Mg7Sn2Sb2 (space group R-3m)
functional: r2SCAN+rVV10
formation energy: -0.36 eV/atom

β-cadmium diphosphide (space group P43212)
functional: r2SCAN meta-GGA
formation energy: -0.20 eV/atom

MgIn2 (space group P4/nmm)
functional: r2SCAN+rVV10
formation energy: -0.04 eV/atom

NaLi7Zn4Se4S4 (space group P3m1)
functional: r2SCAN meta-GGA
formation energy: -1.22 eV/atom

Dy3PaNi4B16 (space group I-4m2)
functional: r2SCAN meta-GGA
formation energy: -0.64 eV/atom

RbNiO2 (space group C2/m)
functional: r2SCAN+U
formation energy: -1.23 eV/atom

TlCuZrS3 (space group Cmcm)
functional: r2SCAN meta-GGA
formation energy: -1.19 eV/atom

CaPbSe2 (space group I41/amd)
functional: r2SCAN+rVV10
formation energy: -1.49 eV/atom

KHf2Zr6As4Te8 (space group P-3m1)
functional: r2SCAN meta-GGA
formation energy: -1.20 eV/atom

BaSiF6 (space group R-3m)
functional: r2SCAN meta-GGA
formation energy: -3.84 eV/atom
measured: formation enthalpy = -2894 kJ/mol (298 K)

InMoO3 (space group R-3)
functional: HSE06 hybrid DFT
formation energy: -1.58 eV/atom

SrB2O3F2 (space group P31m)
functional: rev-vdW-DF2
formation energy: -3.09 eV/atom

SrLaBi3Nb2O11Te (space group P21)
functional: r2SCANh
formation energy: -2.41 eV/atom

Li3LuZr3Ni4In3Bi (space group Cm)
functional: HSE06 hybrid DFT
formation energy: -0.49 eV/atom

Na3Ag2AuS3 (space group Pnma)
functional: r2SCANh
formation energy: -0.77 eV/atom

9R perovskite barium metasilicate
functional: r2SCAN meta-GGA
formation energy: -2.99 eV/atom
measured: BaSiO3 (P212121): formation enthalpy = -1623 kJ/mol (tabulated standard value)

Zn2Ga3N4 (space group Amm2)
functional: r2SCAN meta-GGA
formation energy: -0.35 eV/atom

Ca2Fe2N3 (space group C2/m)
functional: r2SCAN meta-GGA
formation energy: -0.73 eV/atom

Sr3LaTi4N8 (space group Cmm2)
functional: r2SCAN meta-GGA
formation energy: -1.62 eV/atom

half-Heusler TaRuSb
functional: r2SCAN meta-GGA
formation energy: -0.47 eV/atom

Sr6GeN2Se (space group Pmn21)
functional: HSE06 hybrid DFT
formation energy: -0.89 eV/atom

CaTa3ON5 (space group Ama2)
functional: HSE06 hybrid DFT
formation energy: -1.45 eV/atom

La2NpO4S (space group P4/mmm)
functional: r2SCAN+U
formation energy: -3.52 eV/atom

LiYCd2Te4 (space group P-3m1)
functional: r2SCAN+rVV10
formation energy: -0.97 eV/atom

TiCoBi (space group F-43m)
functional: r2SCAN meta-GGA
formation energy: -0.27 eV/atom

TaReB4 (space group P-6m2)
functional: r2SCAN meta-GGA
formation energy: -0.42 eV/atom

HfTeS (space group C2/m)
functional: r2SCAN+rVV10
formation energy: -1.38 eV/atom

CsZnBiAs (space group I4/mmm)
functional: r2SCAN+rVV10
formation energy: -0.37 eV/atom

TiMo4N3 (space group P21/m)
functional: r2SCAN meta-GGA
formation energy: -0.71 eV/atom

CsReO4 (cesium perrhenate) (space group Cmc21)
functional: PBE0
formation energy: -1.89 eV/atom
measured: CsReO4 (Pnma): formation enthalpy = -1076 kJ/mol (298 K)

Sr4Ga10Sn13 (space group I-43m)
functional: r2SCAN meta-GGA
formation energy: -0.26 eV/atom

Pd5P8S2 (space group P21/c)
functional: rev-vdW-DF2
formation energy: -0.45 eV/atom